Computed values

LaZrNO2 (Imma) was studied in HSE06@PBE, where its theoretical band gap equals 3.17 eV. In the lab, LaZrNO2 (Pnma) shows a band gap of 2.8 eV. Within MS-PBEl, CdSnBi2 (Fm-3m) (at 1.5 GPa) is found to have a density of states within about 0.2 eV of the Fermi level of 0.556 states/eV per atom and a mean Fermi velocity of 9.027 10⁵ m/s. Sr3Ca3HfO8 (C2/m) (+2% uniaxial strain along [001]) was studied in hybrid DFT (HSE06), where its theoretical smallest direct gap equals 5.437 eV, its energy relative to the unstrained cell equals 2.789 meV/atom and its uniaxial stress, positive in tension equals 2.916 GPa. Within PET-OMat-S (machine-learned potential), MgLaNi2Bi2 (P-3m1) is found to have an elastic constant C44 of 21.25 GPa, a Poisson's ratio (Hill average) of 0.342, a longitudinal speed of sound in a polycrystal of 3.455 km/s, a transverse speed of sound in a polycrystal of 1.692 km/s and an elastic Debye temperature of 202.4 K. Within hybrid DFT (HSE06), CsRbSnI6 (P4/nmm) is found to have a theoretical band gap of 0.64 eV. GeRuSi (Pnma) was studied in DFT (PBEsol), where its volume equals 14.6 Å³ per atom. Within hybrid DFT (HSE06), Sc4AsSe3 (Cmmm) is found to have a theoretical band gap of 0.00 eV. CdCoF5 (Immm) (+3.6% shear strain between [010] and [001]) was studied in PBEsol+DMFT, where its largest lasting moment of a d shell in the paramagnet equals 3.804 μB and its largest instantaneous moment of a d shell equals 3.827 μB. Within optB88-vdW, IrPd5 (C2/m) is found to have a theoretical band gap of 0.00 eV. Ti4Ru5Al (P4/mmm) (+2.4% uniaxial strain along [100], other dimensions held) was studied in SevenNet-l3i5 (machine-learned potential), where its energy relative to the unstrained cell equals 9.061 meV/atom and its uniaxial stress, positive in tension equals 8.159 GPa. wurtzite CdS (+2% biaxial strain in the (10-10) plane, other dimensions held) was studied in DFT (PBEsol), where its mean distance to the nearest neighbour equals 2.554 Å, its shortest distance from Cd to its first shell of neighbours equals 2.554 Å and its longest distance from Cd to its first shell of neighbours equals 2.568 Å. Within DFT (r2SCAN), Hg2Pb3SSe4 (R3m) is found to have a volume of 34.1 Å³ per atom. Mg4Sn2S3Se3 (Cm) was studied in BLYP, where its theoretical band gap equals 0.92 eV. Within DFT (r2SCAN), Ni4Cu5Sn3 (P3m1) (+0.5% biaxial strain in the (11-20) plane) is found to have a volume of 13.4 Å³ per atom. Within hybrid DFT (HSE06), SrPdSn3 (I4mm) is found to have a bulk modulus of 63 GPa. Within DFT-LDA, WV2S2Se4 (P3m1) (spins ferromagnetic) is found to have a net magnetic moment of 0.15 μB per atom. Within DFT (r2SCAN), CoAu5In2Bi2 (P3m1) (at 1 GPa) is found to have a volume of 21.6 Å³ per atom. Within rev-vdW-DF2, PbSi2C2 (R3m) is found to have a density of states within about 0.2 eV of the Fermi level of 0.205 states/eV per atom. Within vdW-DF-C09, As2SSe2 (R-3m) (+2.4% uniaxial strain along [11-20]) is found to have a hole mass (harmonic mean over directions) of 0.357 m_e. Within MS0, Fe2Si8As3P5 (P1) (P1 order with 53% unlike pairs) (remark: doubtful: it includes the strain energy of another functional's geometry) is found to have an energy relative to the P1 order with 58% unlike pairs of -8.964 meV/atom. Within MACE-MPA-0 (machine-learned potential), Mn2RuC6N6 (P-31m) is found to have a volume of 14.7 Å³ per atom. Within WC, InGaAl8As4P6 (Pm) (remark: doubtful) is found to have a mean electron effective mass of 0.33 electron masses. Zr2Ga3 (Cmcm) was studied in DFT (PBEsol), where its formation energy equals -0.59 eV per atom. Within MACE-MPA-0 (machine-learned potential), Mn2V3GaS8 (R-3m) (remark: not the ground state) is found to have a volume of 18.7 Å³ per atom.